First-principles data

| Crystal | Space group | Case | observed | Theory | Remark | Result |
|---|---|---|---|---|---|---|
| Mn2Sn3Si4 | I4/mmm | - | - | r²SCAN | - | calculated band gap 0.00 eV |
| ZrMoGa3 | P-1 | - | - | r²SCAN | - | density 7.81 g/cm³; energy above competing phases 87 meV/atom; cohesive energy 4.34 eV/atom; states at Fermi level 0.34 per eV per atom |
| YCoGe | P4/nmm | - | - | r²SCAN | - | gain of a spin spiral over the lowest collinear order 0.0 meV per magnetic atom; twist of the spin spiral 0 ° per nm; angle from collinear of the spiral's nearest spins that turn 0.00 ° |
| westerveldite (FeAs) | - | (011) surface plane | - | r²SCAN | - | surface energy 1.09 J/m² |
| CaCrSi | P4/nmm | - | - | r²SCAN | - | largest atomic moment 3.16 μB; magnetisation 0.00 T; size of the spin polarisation at Fermi level 0.00 %; lead of parallel spins over the best other order -119 meV per magnetic atom |
| V7CrGa4N4 | P6_3mc | - | - | r²SCAN | - | net moment 0.00 μB per atom |
| MnCo2Pt | Fm-3m | - | - | r²SCAN | - | net moment 2.01 μB per atom |
| FrRbKAs | F-43m | - | - | r²SCAN | - | shear modulus 7 GPa; Young's modulus 18 GPa |
| LiCrS2(0001) surface | P6_3mc | - | - | r²SCAN | - | surface energy 0.59 J/m² |
| AuGaTiS4 | P-1 | - | - | r2SCAN+rVV10 | - | density 4.54 g/cm³; energy above competing phases 128 meV/atom; cohesive energy 4.26 eV/atom |
| K2O | P6_3/mmc | - | K2O (Fm-3m): volume 22.22 Å³/atom (diffraction) | r²SCAN | - | volume 19.3 Å³ per atom |
| CoRhIr2 | P4/mmm | - | - | r²SCAN | - | volume 13.3 Å³ per atom |
| TaSn | P4/m | - | - | r²SCAN | - | net moment 0.00 μB per atom |
| Cs2Sr(TeO4)(TeO3) | P3m1 | - | - | AFQMC on cohesion (with the RPA's size correction) | - | cohesive energy by AFQMC 4.00 eV per atom; share of the cohesive energy that comes from correlation 51 % |
| Co2Mn3SiO10(OH)2 | P2/m | - | - | r2SCAN+rVV10 | - | shear modulus 158 GPa; Young's modulus 388 GPa |
| SrTiSi4N7 | P6_3mc | u: 4.4, double counting: following, bands: pbesol, kelvin: 600 | - | PBEsol+DMFT at 600 K with U = 4.4 eV, paramagnetic | - | paramagnet's gap by DMFT 0.7 eV; paramagnet's largest lasting local moment along one axis by DMFT 0.90 μB; largest instantaneous local moment along one axis by DMFT 1.39 μB |
| Gd2SnO4 | P2_1/c | - | - | r2SCAN+rVV10 | the magnetic order is undecided | largest atomic moment 6.86 μB; magnetisation 0.00 T; lead of parallel spins over the best other order -3 meV per magnetic atom |
| AgMg2(PO4)2 | P2_1/c | - | - | r²SCAN | - | shear modulus 45 GPa; Young's modulus 116 GPa |
| Ti2FeGa | Fm-3m | - | - | r²SCAN | - | largest atomic moment 2.29 μB; magnetisation 0.16 T; size of the spin polarisation at Fermi level 9 %; lead of parallel spins over the best other order 58 meV per magnetic atom |
| MnGe(100) surface | P2_13 | - | - | GGA-PBEsol | - | work function 4.41 eV |
| Mn4Hg | I4/m | - | - | r²SCAN | - | density 8.65 g/cm³; energy above competing phases 38 meV/atom; cohesive energy 2.64 eV/atom; states at Fermi level 0.54 per eV per atom |
| cattierite (CoS2) | - | - | density 4.732 g/cm³ | r2SCAN+rVV10 | - | density 4.90 g/cm³; cohesive energy 4.22 eV/atom; states at Fermi level 0.318 per eV per atom |
| PbTa2S7 | C2/m | - | - | r2SCAN+rVV10 | - | net moment 0.00 μB per atom |
| LiMoO3 | R3c | - | - | r²SCAN | - | net moment 0.00 μB per atom |